At the DFT-HSE06 level, Ni$_{2}$CoWMoSi$_{4}$ in C2 (at 8 GPa) shows an atomic volume of 13 Å^3/atom.
According to PET-OMat-S+D3(BJ) (machine-learned potential), Sb2S2Se in R-3m has an atomic volume of 25 Å^3/atom.
According to MS-PBEl, SnLu$_{4}$SiS$_{2}$ in I$\bar{4}$m2 has an atomic volume of 23 Å^3/atom.
According to PET-OMat-S (machine-learned potential), Si$_{2}$GeC$_{3}$ in Cm (Cm-type order, 33% pairs of dissimilar atoms) has an atomic volume of 11 Å^3/atom.
According to SevenNet-l3i5 (machine-learned potential), intermetallic MgSc$_{2}$Pb$_{2}$ in P4/mbm has an atomic volume of 25 Å^3/atom.
According to DFT-r2SCAN, Ir$_{21}$B$_{6}$Sn$_{2}$ in Fm$\bar{3}$m has an atomic volume of 13 Å^3/atom.
At the DFT (LDA) level, tetragonal InTe in I4/mcm (-2.4% (100) biaxial strain) shows an atomic volume of 29 Å^3/atom. Experimentally, unstrained InTe (Fm-3m) has a volume of 29.22 Å³/atom (diffraction).
At the DFT-r2SCAN level, NiSnCl6 in R-3 shows an atomic volume of 22 Å^3/atom.
At the PET-OMat-S (machine-learned potential) level, intermetallic Sc$_{4}$Pt$_{3}$Zn in P4/mmm (-1.6% (001) biaxial strain) shows an atomic volume of 18 Å^3/atom.
At the DFT-PBEsol level, intermetallic Cd$_{4}$MnPd$_{5}$ in P4/mmm (ferromagnetic (001) planes stacked antiferromagnetically) shows an atomic volume of 16 Å^3/atom.
According to DFT-PBEsol, intermetallic Ti$_{4}$CoCu$_{8}$Al$_{3}$ in P4/mmm (-1.6% (001) biaxial strain) has an atomic volume of 13 Å^3/atom.
At the rev-vdW-DF2 level, IrNO2F6 in Cmmm shows an atomic volume of 13 Å^3/atom.